compound  symmetry  case  method  result  measured
SiC3  Imm2, No. 44  -  DFT-PBEsol  lattice constant a 2.779 Å; b-axis lattice constant 9.424 Å; lattice constant c 4.920 Å; density 3.306 g/cm³; ⟨dNN⟩ 1.624 Å; min. Si–1NN distance 1.832 Å  -
ordered Cd0.5Zn0.5O  Pmc21, No. 26  -  DFT-PBEsol  lattice constant a 3.380 Å; b-axis lattice constant 5.989 Å; lattice constant c 5.492 Å; density 6.267 g/cm³; ⟨dNN⟩ 2.025 Å  -
4H-SiC  -  +0.5% uniaxial deformation along [0001]  DFT-PBEsol  lattice constant a 3.076 Å; lattice constant c 10.12 Å; density 3.210 g/cm³; ⟨dNN⟩ 1.885 Å; min. Si–1NN distance 1.884 Å; distance from silicon to the furthest atom in its first coordination sphere 1.901 Å  unstrained SiC (4-layer polytype, P63mc): density 3.2 g/cm³ (ceramic, sintered, mixed 4H/6H, powder with 1.69 wt% O); unstrained SiC (4H, P63mc): a = 3.073, c = 10.053 Å (300 K, X-ray diffraction)
BN  P-6m2, No. 187  -  rev-vdW-DF2  lattice constant a 2.511 Å; lattice constant c 6.478 Å; density 2.331 g/cm³; ⟨dNN⟩ 1.449 Å; minimum B–neighbor distance d_min 1.449 Å  a = 2.504, c = 6.661 Å (α, hexagonal); BN (zincblende, F-43m): density 3.489 g/cm³ (theoretical (X-ray) density)
chalcopyrite CuInSe2  I-42d  +1% biaxial strain in the (001) plane  DFT-PBEsol  lattice constant a 5.825 Å; lattice constant c 11.45 Å; density 5.749 g/cm³; ⟨dNN⟩ 2.457 Å; min. Cu–1NN distance 2.402 Å; distance from copper to the furthest atom in its first coordination sphere 2.402 Å  unstrained CuInSe2 (I-42d): density 5.75 g/cm³; unstrained CuInSe2 (chalcopyrite, I-42d): a = 5.782, c = 11.564 Å
rutile-type RuO2  -  at 3 GPa  DFT-PBE  lattice constant a 4.503 Å; lattice constant c 3.115 Å; density 6.998 g/cm³; ⟨dNN⟩ 1.947 Å; min. O–1NN distance 1.947 Å; distance from oxygen to the furthest atom in its first coordination sphere 1.989 Å  RuO2 (P42/mnm) at ambient pressure: a = 4.491, c = 3.107 Å (295 K, powder X-ray diffraction); RuO2 (rutile, P42/mnm) at ambient pressure: density 7.2 g/cm³ (directly measured density)
W2MoVS8  Pmm2, No. 25  -  PBE+D3(BJ)  lattice constant a 3.150 Å; b-axis lattice constant 11.91 Å; lattice constant c 5.462 Å; density 6.249 g/cm³; ⟨dNN⟩ 2.378 Å  -
rutile GeO2  P42/mnm, No. 136  at 6 GPa  DFT-PBEsol  lattice constant a 4.381 Å; lattice constant c 2.875 Å; density 6.299 g/cm³; ⟨dNN⟩ 1.876 Å; min. O–1NN distance 1.876 Å; distance from oxygen to the furthest atom in its first coordination sphere 1.892 Å  GeO2 (tetragonal, P42/mnm) at ambient pressure: a = 4.396, c = 2.863 Å; GeO2 (α, tetragonal, P42/mnm) at ambient pressure: density 6.239 g/cm³ (293 K)